First-principles data

[HSE06] Sr2P2O2Se3 (C2/m): theoretical direct band gap = 1.534 eV
[LDA] PtTiTe4 (P2/m): atomic volume = 25.5 Å3/atom
[PBEsol] Al2Au5Ca2 (P4/mmm): atomic volume = 20.0 Å3/atom
[TM] HfSc3N4 (Cmmm), -2% uniaxial strain parallel to [001]: density of states within about 0.2 eV of the Fermi energy = 0.140 states/eV per atom
[PET-OMAD-S (machine-learned potential)] Zn2PdCuTi8 (I4/mmm): E_form = -0.23 eV/atom
[BLYP] CsClF2 (P63/mmc): electron effective mass = 1.48 m0
[PET-MAD-S 1.6 (machine-learned potential)] SnIn2MgAs4 (P1): E_form = -0.39 eV/atom
[HSE06+D3] Xe (Im-3m) (remark: doubtful): directional harmonic mean hole mass ⟨1/mh*⟩⁻¹ = 2.027 m0
[PBEsol] CdAg2SiSSe3 (Cm): lattice parameter along the a axis = 8.062 angstrom, unit-cell parameter b = 8.164 angstrom, lattice constant c = 7.076 angstrom, theoretical density = 5.392 g cm⁻³, ⟨dNN⟩ = 2.341 angstrom, conventional-cell β = 124.2 deg
[r2SCAN] ZnCd4Se3STe (C2), C2 ordering, 40% unlike pairs: atomic volume = 28.0 Å3/atom
[HSE06] Fe2Ge4SeTe5 (C2/m): theoretical E_gap = 0.00 eV
[PET-MAD-S 1.6 (machine-learned potential)] Cd2UO5 (C2/c), (001) in-plane biaxial strain of +3%, no out-of-plane cell relaxation: strain energy per atom = 19.37 meV atom⁻¹, average in-plane stress (σxx + σyy)/2 (tensile > 0) = 6.796 GPa
[rigid-ion Morse (force field)] Ti2Mg2SrO7 (P1): bulk modulus B = 153 GPa
[mBJ] CaC2 (I4/mmm), (001) in-plane biaxial strain of +4.5%, no out-of-plane cell relaxation: directional harmonic mean hole mass ⟨1/mh*⟩⁻¹ = 1.245 m0
[r2SCAN-L] Ru3Ge4 (R-3m) (remark: doubtful: it includes the strain energy of another functional's geometry): E_form = 0.00 eV/atom
[HISS] In2Rh8TiHf5 (P2/m), (100) in-plane biaxial strain of +2.4%, no out-of-plane cell relaxation: density of states within about 0.4 eV of the Fermi energy = 0.431 states/eV per atom
[rev-vdW-DF2] rock salt SrO: directional harmonic mean hole mass ⟨1/mh*⟩⁻¹ = 0.832 m0, isotropic shear modulus μ (Hill approximation) = 59.54 GPa, Hill Young's modulus EH = 146.7 GPa, νH = 0.232, isotropic aggregate VP = 5.841 km/s, transverse elastic wave velocity in the polycrystal = 3.452 km/s; vs experiment: shear modulus = 58.7 GPa, Young's modulus = 143 GPa (cubic, 293 K, polycrystal average from single-crystal data), Poisson's ratio = 0.235 (isotropic average of measured elastic constants), longitudinal speed of sound = 5.674 km/s (rock salt, single crystal, 300 K, Hill average from single-crystal constants, ultrasonic pulse), transverse speed of sound = 3.43 km/s (300 K, Hill average of single-crystal elastic constants)
[revPBE0] Tl6WO12 (R-3): theoretical direct band gap = 2.099 eV, median optical transition energy E_med = 6.761 eV
[rev-vdW-DF2] BaB2F8 (P-3m1), constrained to the SrB2F8 lattice: theoretical E_gap = 8.21 eV
[rev-vdW-DF2] PNO2Br6 (C2/m): theoretical direct band gap = 0.293 eV
[PBEsol+SOC] AuMnAgAsTe4 (I-4): net magnetic moment μ = 0.51 μ_B/atom
[r2SCAN] Mn3Co4Al (Fmmm): atomic volume = 11.4 Å3/atom
[MACE-MPA-0 (machine-learned potential)] ZnNi6Mn (P-6m2), -2.4% uniaxial strain parallel to [1-100]: atomic volume = 11.4 Å3/atom
[BLYP] Pt3Fe5 (I4/mmm), constrained to the Fe5Co3 lattice: density of states within about 0.2 eV of the Fermi energy = 1.392 states/eV per atom, near-EF spin polarization = -44.99 %, largest atomic spin magnetic moment = 2.439 μB